mBEEF run on tetragonal Ta5Fe in P4/mmm, tetragonal, (100) biaxial strain, ε = -1.2% finished: total magnetic moment per atom = 0.10 μB/atom
WC run on SrIn2Se4 in I422 finished: harmonic mean of the directional hole effective masses = 0.661 mₑ, shear modulus (VRH average) = 18.12 GPa, VRH Young's modulus = 45.69 GPa, elastic stiffness c11 = 48.12 GPa, elastic stiffness c12 = 20.68 GPa
r2SCAN meta-GGA run on trigonal InGaPAs in P3m1, trigonal, (10-10) biaxial strain, ε = -1.6% finished: lowest zone-center optical phonon frequency (negative if imaginary) = 33.81 cm^-1
r2SCAN meta-GGA run on GaAlTeSSe in P1 finished: formation enthalpy = -0.76 eV per atom
HSE06 hybrid DFT run on LaIn2HgSi in I4mm (remark: without LO-TO splitting) finished: ω_max(Γ) = 251 cm^-1
LDA+SOC run on CaLaIr in P3m1 finished: DOS near E_F (about ±0.2 eV) = 0.455 states/eV per atom, Fermi velocity averaged over the Fermi surface = 3.094 10⁵ m/s
BEEF-vdW run on tetragonal Ru2AuGa4 in I4/mmm, tetragonal finished: mean atomic volume = 16.5 Å³/atom
HSE06 hybrid DFT run on In2S in R-3m finished: DOS near E_F (about ±0.2 eV) = 0.289 states/eV per atom
PET-MAD-S 1.6 (machine-learned potential) run on tetragonal Mg2ZnO3 in P4_2/mmc, tetragonal finished: mean κ_lat (T = 300 K) = 22.32 W/m-K, κ_lat ⊥ c at 300 K = 20.86 W/m-K, lattice thermal conductivity κ_L along c at 300 K = 25.23 W/m-K, mean phonon thermal conductivity κ_ph at 300 K, excluding phonon-isotope scattering = 23.34 W/m-K
BLYP run on orthorhombic Mg2Sc2Ni in Fmmm, orthorhombic finished: DOS near E_F (about ±0.4 eV) = 0.771 states/eV per atom
MACE-MPA-0+D3(BJ) (machine-learned potential) run on triclinic Ga2Si4O11 in P-1, triclinic finished: compression modulus = 69 GPa
r2SCAN+rVV10 run on antiperovskite Mn4N in Pm-3m, cubic, under uniaxial strain of +1% in the [001] direction finished: total magnetic moment per atom = 2.81 μB/atom; vs observed: unstrained Mn4N (Pm-3m): saturation moment per atom = 0.22 μB